{"formula": "Cs2HgAsBr6", "sg": "Fm-3m", "case": "(111) surface", "xc": "r2SCAN+rVV10", "ionization potential [eV]": 5.90}
{"formula": "rhombohedral Ca4GeO6(11-20) surface", "sg": "R-3c", "xc": "r2SCAN meta-GGA", "ionization potential [eV]": 4.48}
{"formula": "tetragonal HgBeSe2(102) surface", "sg": "I-42d", "xc": "r2SCAN+rVV10", "ionization potential [eV]": 5.94}
{"formula": "orthorhombic Cu2CdGeS4(010) surface", "xc": "r2SCAN+rVV10", "ionization potential [eV]": 5.28}
{"formula": "Zr3MoN6", "sg": "Cmc21", "case": "(110) surface", "xc": "r2SCAN meta-GGA", "ionization potential [eV]": 5.42}
{"formula": "Mg3HgTe4", "sg": "I-42m", "case": "(102) surface", "xc": "r2SCAN meta-GGA", "ionization potential [eV]": 5.84}
{"formula": "RbIF4", "sg": "I4/mcm", "case": "(100) surface", "xc": "r2SCAN+rVV10", "ionization potential [eV]": 6.68}
{"formula": "Ag2ZnSiO4", "sg": "Pc", "case": "(010) surface", "xc": "r2SCAN meta-GGA", "ionization potential [eV]": 5.69}
{"formula": "orthorhombic ScSbTe(001) surface", "sg": "Pnma", "xc": "r2SCAN+rVV10", "ionization potential [eV]": 4.65}
{"formula": "rhombohedral Sc7NCl12(11-20) surface", "sg": "R-3", "xc": "r2SCAN meta-GGA", "ionization potential [eV]": 4.15}
{"formula": "orthorhombic Ba3Ti2O7(010) surface", "sg": "Fmm2", "xc": "r2SCAN meta-GGA", "ionization potential [eV]": 3.38}
{"formula": "trigonal BaSr2O3(10-12) surface", "sg": "P-3m1", "xc": "r2SCAN meta-GGA", "ionization potential [eV]": 3.56}
{"formula": "Ca2CdP2", "sg": "Cmc21", "case": "(130) surface", "xc": "r2SCAN meta-GGA", "ionization potential [eV]": 3.69}
{"formula": "CsNaTe", "sg": "P4/nmm", "case": "(001) surface", "xc": "r2SCAN+rVV10", "ionization potential [eV]": 3.05}
{"formula": "tetragonal Ba2ZnN2(110) surface", "sg": "I4/mmm", "xc": "r2SCAN+rVV10", "ionization potential [eV]": 2.71}
{"formula": "monoclinic CaLa2TiO6(11-3) surface", "sg": "P21/c", "xc": "r2SCAN meta-GGA", "ionization potential [eV]": 5.73}
{"formula": "1T-SiS2(0001) surface", "xc": "r2SCAN meta-GGA", "ionization potential [eV]": 6.78}
{"formula": "SrSi6N8", "sg": "Imm2", "case": "(110) surface", "xc": "r2SCAN meta-GGA", "ionization potential [eV]": 4.55}
{"formula": "sanbornite (BaSi2O5)", "case": "(100) face", "xc": "r2SCAN meta-GGA", "ionization potential [eV]": 5.02}
{"formula": "wurtzite InSb(10-10) surface", "experimental value": "InSb (F-43m): ionisation energy 4.77 eV", "xc": "r2SCAN+rVV10", "ionization potential [eV]": 4.73}
{"formula": "HfSiO4", "sg": "I41/amd", "case": "(100) surface", "xc": "r2SCAN+rVV10", "ionization potential [eV]": 7.81}
{"formula": "alpha-CuInSe2(110) surface", "experimental value": "CuInSe2 (I-42d): ionisation energy 5.65 eV (single crystal, (011) face, photoelectron spectroscopy)", "xc": "r2SCAN+rVV10", "ionization potential [eV]": 5.13}
{"formula": "CeNi(BO3)2", "sg": "R-3", "case": "(10-14) surface", "xc": "r2SCAN+U", "ionization potential [eV]": 6.52}
{"formula": "RbMnO2", "sg": "P-1", "case": "(010) surface", "xc": "r2SCAN meta-GGA", "ionization potential [eV]": 2.43}
{"formula": "Cd2Ru2O7", "sg": "Fd-3m", "case": "(110) surface", "xc": "r2SCAN meta-GGA", "ionization potential [eV]": 5.88}
{"formula": "zinc-blende AlP", "sg": "F-43m", "case": "(110) surface", "xc": "r2SCAN meta-GGA", "ionization potential [eV]": 5.96}
{"formula": "α-NiMoO4(110) surface", "xc": "r2SCAN+U", "ionization potential [eV]": 6.58}
{"formula": "tetragonal Cu2HgSiS4(001) surface", "sg": "I-42m", "xc": "r2SCAN meta-GGA", "ionization potential [eV]": 5.08}
{"formula": "Ruddlesden–Popper Ba3Zr2O7(001) surface", "xc": "r2SCAN+rVV10", "ionization potential [eV]": 4.10}
{"formula": "Sr2Nb2O7", "sg": "Cmc21", "case": "(010) surface", "xc": "r2SCAN meta-GGA", "ionization potential [eV]": 6.86}
{"formula": "trigonal Ge2As2Te5(0001) surface", "sg": "P-3m1", "xc": "r2SCAN+rVV10", "ionization potential [eV]": 4.88}
{"formula": "Ca2GeS4", "sg": "Pnma", "case": "(121) surface", "xc": "r2SCAN+rVV10", "ionization potential [eV]": 5.60}